DFT results

alpha-lithium orthoborate by HSE06 => theoretical energy band gap 7.24 eV
K2ReH9 (space group P-62m), on the r2SCAN structure by G0W0 from r²SCAN => theoretical energy band gap 7.94 eV
Ba1 Cu1 F1 Te1 (space group P4/nmm, tetragonal) by HSEsol => theoretical energy band gap 1.85 eV; vs measured: band gap = 2.3 eV (298 K, bulk sample)
spinel Mn ferrite, structure optimized with r2SCAN+U by G0W0 from HSE06 with spin-orbit coupling => theoretical energy band gap 2.37 eV; vs measured: MnFe2O4 (Fd-3m): band gap = 1.5 eV (nanostructure, 6 nm, diffuse reflectance)
arsenic(III) iodide (space group R3̄, rhombohedral) by rev-vdW-DF2 (remark: it relaxed far from the starting structure) => theoretical energy band gap 1.93 eV; vs measured: band gap = 2.08 eV (293 K, indirect, optical absorption)
1T-ferrous iodide by B3LYP (remark: it relaxed far from the starting structure) => theoretical energy band gap 3.12 eV
B1 Fe1 O4 Pb1 (space group Pnma, orthorhombic) by HSE06+D3 => theoretical energy band gap 3.52 eV
wurtzite silver(I) iodide, structure from r2SCAN with the rVV10 vdW correction by DD-r²SCANH with spin-orbit coupling => theoretical energy band gap 2.98 eV; vs measured: band gap = 2.8 eV (wurtzite, 300 K)